First-principles data

Q: What does LDA give for a substitutional ruthenium impurity at the silicon site in CN4Si2 (Aea2) (1 in 8) (remark: doubtful)?
A: The calculated max. energy gap near E_F is 1.068 eV.

Task: estimate the DD-RSH-CAM result for a substitutional chlorine impurity at the sulfur site (site 1 of 2) in C2N2S2Sn (P-1) (1 in 8) (remark: doubtful).
Answer: calculated max. energy gap near E_F 2.652 eV
Experimentally, undoped C2N2S2Sn (P-1) has an optical gap of 3.37 eV (powder, diffuse reflectance).

Task: estimate the HSE result for AlAs6In5 (R3).
Answer: calculated max. energy gap near E_F 0.781 eV and calculated E_LUMO − E_HOMO 0.781 eV

Task: estimate the HSE result for a neutral tellurium-site vacancy (next to 1 Sc, 3 Tl and 2 Y) in ScTe4Tl2Y (P2/m) (32-atom cell).
Answer: calculated max. energy gap near E_F 0.807 eV and calculated E_LUMO − E_HOMO 0.667 eV